Task: estimate the r2SCAN+U+rVV10 result for NaCu2MnTc4O12 [Immm, No. 71].
Answer: cell volume per atom 10.4 Å^3/atom

Q: What does DFT (r2SCAN) give for Fe4Co4Si3 [I-4m2, No. 119]?
A: The cell volume per atom is 11.4 Å^3/atom.

Q: What does DFT (r2SCAN) give for V3AlC2 [P63/mmc, No. 194]?
A: The cell volume per atom is 10.9 Å^3/atom.

Q: What does r2SCAN+rVV10 give for Cs5InTe4 [I222, No. 23]?
A: The cell volume per atom is 54.3 Å^3/atom.

Task: estimate the DFT (r2SCAN) result for Mo2Mn4Zn3Al2B2 [Cmmm, No. 65].
Answer: cell volume per atom 13.0 Å^3/atom

Task: estimate the DFT (r2SCAN) result for Tl4TiO4 [P21/m, No. 11].
Answer: cell volume per atom 22.3 Å^3/atom

Task: estimate the r2SCAN+rVV10 result for YAu4P2F [Pm, No. 6].
Answer: cell volume per atom 18.0 Å^3/atom

Task: estimate the r2SCAN+rVV10 result for AgBi2Te4 [R-3m, No. 166].
Answer: cell volume per atom 34.2 Å^3/atom

Task: estimate the HSE06+D3 result for Cu3SnO5 [P1, No. 1].
Answer: cell volume per atom 11.0 Å^3/atom

Task: estimate the r2SCAN+U result for Lu2NiO4 [P21/c].
Answer: cell volume per atom 11.7 Å^3/atom

Q: What does DFT (r2SCAN) give for NaNi3Te2O12 [P-3, No. 147]?
A: The cell volume per atom is 11.1 Å^3/atom.

Q: What does DFT (r2SCAN) give for Sc4PtSi4 [C2/m]?
A: The cell volume per atom is 17.7 Å^3/atom.

Q: What does r2SCAN+rVV10 give for LaBiZnO4 [Pca21, No. 29]?
A: The cell volume per atom is 15.1 Å^3/atom.

Q: What does DFT (r2SCAN) give for Ti2CrSn4 [P-1, No. 2]?
A: The cell volume per atom is 21.4 Å^3/atom.

Experimentally, ScAl3C3 (P63/mmc) has a volume of 11.68 Å³/atom (diffraction).
Task: estimate the DFT (r2SCAN) result for ScAl3C3 [Pbca, No. 61].
Answer: cell volume per atom 11.6 Å^3/atom

Q: What does r2SCAN+rVV10 give for Pb3Se4 [P21]?
A: The cell volume per atom is 28.7 Å^3/atom.

Task: estimate the r2SCAN+rVV10 result for Cu5TeS4 [P-3m1, No. 164].
Answer: cell volume per atom 18.0 Å^3/atom

Task: estimate the revTPSS result for Y4Rh7Ge6 [Im-3m, No. 229].
Answer: cell volume per atom 16.8 Å^3/atom

Measurements on CaCO3 (P212121) find a volume of 12.11 Å³/atom (diffraction).
Q: What does DFT (r2SCAN) give for CaCO3 [P212121, No. 19]?
A: The cell volume per atom is 10.4 Å^3/atom.

Task: estimate the r2SCAN+rVV10 result for Hg3Cd4Te6I2 [P3m1, No. 156].
Answer: cell volume per atom 35.6 Å^3/atom

Task: estimate the DFT (r2SCAN) result for Ta3Ni4Sn4 [I-42m, No. 121].
Answer: cell volume per atom 18.9 Å^3/atom

Task: estimate the DFT (r2SCAN) result for TiGaSn [Pmmm].
Answer: cell volume per atom 21.5 Å^3/atom

Q: What does r2SCAN+U give for NaCu3Zn2Ru2O12 [Pn-3]?
A: The cell volume per atom is 10.1 Å^3/atom.

Task: estimate the hybrid DFT (HSE06) result for FeRhO3 [P63/mmc].
Answer: cell volume per atom 10.7 Å^3/atom